According to PBE, zirconium oxysulfide [F-43m] (remark: doubtful) has an electron effective mass of 0.48 m_0. At the PBEsol level, GaInO3 [R32] shows an electron effective mass of 0.18 m_0. According to PBEsol, 4H-SiC [P63mc] (at 8 GPa) has a lowest zone-centre optic mode frequency (negative when imaginary) of 188.1 cm^-1 and a ⟨ε∞⟩ of 7.128. When SiC (4H, P63mc) at ambient pressure is measured, the electronic permittivity is 6.78 (along c). According to MACE-MPA-0 (machine-learned potential), Sr2PbNbO6 [I4/m] has a total energy with respect to the P4/mmm structure of -120.3 meV/atom. According to MACE-MPA-0 (machine-learned potential), a two-dimensional (2D) nanosheet of ordered TiSe0.25S1.75 (+1.5% uniaxial strain along the shortest lattice vector, other dimensions fixed) has an E(ε) − E(0) of 2.008 meV/atom and a uniaxial stress as force per unit width (positive for tension) of 1.234 N/m. According to PET-MAD-S 1.6 (machine-learned potential), Ag6ZnSn [Pmm2] (at 2.5 GPa) has an atomic volume of 17.2 Å³/atom. According to r2SCAN, magnesium aluminate spinel [Fd-3m] has a computed band gap Eg of 6.16 eV. According to RPBE, Zr6VTe2 [P-62m] has a N(E) within ~0.2 eV of EF of 0.947 states/eV per atom. At the GFN1-xTB (tight binding) level, wurtzite InN [P63mc] (remark: without LO-TO splitting) shows an ω_max(Γ) of 432 cm^-1. As measured, InN (F-43m) has a highest zone-centre phonon of 457 cm⁻¹ (film, Raman scattering). At the PBE level, yttrium orthoaluminate [R-3c] ((0001) biaxial strain, ε = +1%) shows an atomic volume of 10.5 Å³/atom. Experiment gives unstrained YAlO3 (P63/mmc) a volume of 12.34 Å³/atom (diffraction). At the PBE level, Nb4N5 [I4/m] ((100) biaxial strain, ε = -3%) shows a c-axis length of 4.162 angstrom, a crystallographic density Dx of 7.518 g/cm3, a mean nearest-neighbor separation of 2.075 angstrom, a shortest N–neighbor distance in the first coordination shell of 2.046 angstrom, a d_max from N to its first coordination shell of 2.245 angstrom and a perpendicular strain ε⊥ along the (100) normal of 1.743 %. Experimentally, unstrained Nb4N5 (I4/m) has a = 6.853, c = 4.27 Å (powder). According to LDA, ordered CdS0.5Se0.5 [Pmc21] has an energy per atom referenced to the Cm atomic arrangement of -2.342 meV/atom. At the PBE level, rhombohedral bismuth ferrite (external pressure of 1.5 GPa) shows a lattice constant a of 5.610 angstrom, a c-axis length of 13.91 angstrom, a crystallographic density Dx of 8.221 g/cm3, a mean nearest-neighbor separation of 2.032 angstrom, a shortest Fe–neighbor distance in the first coordination shell of 1.964 angstrom and a d_max from Fe to its first coordination shell of 2.145 angstrom. Experimentally, BiFeO3 (R3c) at ambient pressure has a density of 8.37 g/cm³. Experimentally, BiFeO3 (rhombohedral R3c perovskite) at ambient pressure has a = 5.58, c = 13.9 Å (298 K, hexagonal axes). At the HSE06+D3(BJ) level, cubic perovskite cesium tin fluoride shows a computed band gap Eg of 2.57 eV. At the GFN1-xTB (tight binding) level, rock salt silver chloride [Fm-3m] ((111) biaxial strain, ε = +2.4%) (remark: doubtful) shows a directionally averaged hole effective mass (harmonic mean) of 0.885 m_0. At the PET-OMat-S (machine-learned potential) level, Ba2YCu3O8 [P4/mmm] shows an atomic volume of 12.8 Å³/atom. According to LDA, ordered Si0.5Sn0.5 [P63mc] (remark: doubtful: it includes the strain energy of another functional's geometry) has a total energy with respect to the P3m1 structure of 12.84 meV/atom. At the PBEsol+SOC level, Ag2V3S6Te [P-62m] (+2.4% [1-100] uniaxial strain) shows a N(E) within ~0.4 eV of EF of 0.475 states/eV per atom. According to LDA, ordered Mg0.5Zn0.5SiO3 [R3] has an electron effective mass of 0.40 m_0. At the PBEsol level, ordered Cs0.5Li0.5TaO3 [Fm-3m] (external pressure of 2.5 GPa) shows a modulus of rigidity (Hill average) of 124.9 GPa, an isotropic Young's modulus in the Voigt–Reuss–Hill (VRH) scheme of 313.3 GPa, a C11 of 447.4 GPa, a C12 of 94.93 GPa and a C44 of 98.88 GPa. At the revPBE level, Ga3PAs2 [Cm] shows a computed band gap Eg of 0.46 eV. According to r²SCAN+SOC, Nb3AlC2 [P63/mmc] has a ΔEf of -0.68 eV/atom. At the r2SCAN level, Co7Ni [Pmm2] ((001) biaxial strain, ε = -1.5%) shows a d_max from Ni to its first coordination shell of 2.490 angstrom and a perpendicular strain ε⊥ along the (001) normal of 1.401 %. According to PET-MAD-S 1.6 (machine-learned potential), BaCdBiF [P4/nmm] (-2% uniaxial strain along [001]) (remark: without LO-TO splitting) has an ω_max(Γ) of 213 cm^-1.